Simulation summary

- orthorhombic SnSe [Pnma], sheared by +0.75% between the [001] and [100] axes: rev-vdW-DF2 hole mass (harmonic mean over directions) 0.266 m_e, energy relative to the unstrained cell 0.071 meV/atom, shear stress 0.119 GPa [experimental value: unstrained SnSe (orthorhombic Pnma (layered, black-phosphorus-like)): hole mass = 0.2 m_e (Shubnikov-de Haas oscillations)]
- tetragonal KYHf2O6 [P4/mmm]: PBE hole mass (harmonic mean over directions) 1.609 m_e
- tetragonal HfGeO4 [P-4m2]: PBE (remark: doubtful) hole mass (harmonic mean over directions) 1.651 m_e
- GeSi3O8 [C2/m]: PBEsol hole mass (harmonic mean over directions) 1.260 m_e
- Na2SnMoO6 [R-3]: PBE hole mass (harmonic mean over directions) 3.411 m_e
- tetragonal PbTi2SnO6 [P4/mmm]: PBEsol hole mass (harmonic mean over directions) 0.386 m_e
- orthorhombic CdSnO2 [Imma]: r²SCAN (remark: doubtful) hole mass (harmonic mean over directions) 0.440 m_e
- monoclinic SnSi2Ge3 [Cc], ε_biax = -1.5% in the (001) plane: PBE hole mass (harmonic mean over directions) 0.088 m_e, energy relative to the unstrained cell 5.728 meV/atom, mean in-plane stress, positive in tension -2.486 GPa
- tetragonal MoWO6 [P4mm], uniaxial strain ε = -3.6% along [110]: PBE (remark: doubtful: the cells may differ in a second way, such as a distortion that only some of them made, so their differences needn't come from the stated change) hole mass (harmonic mean over directions) 3.288 m_e
- cubic perovskite RbZnF3 [Pm-3m], ε_biax = -1% in the (110) plane: PBE+D3 (remark: doubtful) hole mass (harmonic mean over directions) 1.136 m_e
- monoclinic CsRbLi4Cl6 [C2/m], ε_biax = +1% in the (001) plane: LDA hole mass (harmonic mean over directions) 1.228 m_e
- monoclinic Y2SnSiO7 [Cm]: PBE (remark: doubtful) hole mass (harmonic mean over directions) 3.664 m_e
- trigonal Al2SeS [P3m1], ε_biax = +3% in the (0001) plane: r²SCAN+D3(BJ) hole mass (harmonic mean over directions) 0.576 m_e, mean in-plane stress, positive in tension 3.669 GPa
- GaAl5P3As3 [P3m1], -2% biaxial strain in the (0001) plane: r²SCAN+rVV10 hole mass (harmonic mean over directions) 0.329 m_e
- tetragonal Sn2AlTaO6 [P4/mmm]: PBE hole mass (harmonic mean over directions) 0.373 m_e
- orthorhombic Cd4ZnTe5 [Imm2], ε_biax = -1.5% in the (001) plane: PBE hole mass (harmonic mean over directions) 0.144 m_e, energy relative to the unstrained cell 2.079 meV/atom, mean in-plane stress, positive in tension -0.646 GPa
- hexagonal BN: MS2 (remark: doubtful) hole mass (harmonic mean over directions) 0.970 m_e
- RbNa5S6 [Amm2], +3% biaxial strain in the (010) plane, other dimensions held: WC hole mass (harmonic mean over directions) 1.284 m_e, energy relative to the unstrained cell 6.777 meV/atom, mean in-plane stress, positive in tension 1.344 GPa
- trigonal LaBiSc2O6 [P3m1]: PBE hole mass (harmonic mean over directions) 1.637 m_e
- ScInN2 [R-3m]: PBE hole mass (harmonic mean over directions) 0.420 m_e
- Se [P3121]: r²SCAN+D3(BJ) (remark: doubtful: it relaxed to a cell whose proportions differ from the given one's by over 8%) hole mass (harmonic mean over directions) 0.386 m_e [experimental value: hole mass = 1.4 m_e (trigonal, density-of-states)]
- BiSbSe3 [C2]: PBEsol hole mass (harmonic mean over directions) 0.477 m_e
- tetragonal Ge5SiN8 [I-4]: GLLB-SC (remark: doubtful) hole mass (harmonic mean over directions) 1.574 m_e
- triclinic In2GaAl3P2N4 [P1]: PBE hole mass (harmonic mean over directions) 0.672 m_e
- hexagonal WMoS4 [P-6m2], (0001) in-plane biaxial strain of +3%, no out-of-plane cell relaxation: PBE+D3(BJ) hole mass (harmonic mean over directions) 0.603 m_e, energy relative to the unstrained cell 26.54 meV/atom, mean in-plane stress, positive in tension 7.910 GPa
- monoclinic NaLiIr2O4 [P2/m], ε_biax = +1.2% in the (010) plane: PBE (remark: doubtful) hole mass (harmonic mean over directions) 2.459 m_e
- hexagonal MoWS2Se2 [P-6m2], (0001) in-plane biaxial strain of +1.5%, no out-of-plane cell relaxation: LDA hole mass (harmonic mean over directions) 0.659 m_e
- monoclinic Sn3GeO8 [C2/m]: PBE hole mass (harmonic mean over directions) 1.502 m_e
- B1 AgCl: GFN1-xTB (tight binding) (remark: doubtful) hole mass (harmonic mean over directions) 0.945 m_e
- SrLaGaO4 [I4mm]: LDA hole mass (harmonic mean over directions) 2.169 m_e
- tetragonal BVO4 [I-4]: PBE (remark: doubtful) hole mass (harmonic mean over directions) 2.210 m_e
- monoclinic Cu2InGaO4 [P2/m], uniaxial strain ε = -2% along [100]: LDA (remark: doubtful) hole mass (harmonic mean over directions) 1.068 m_e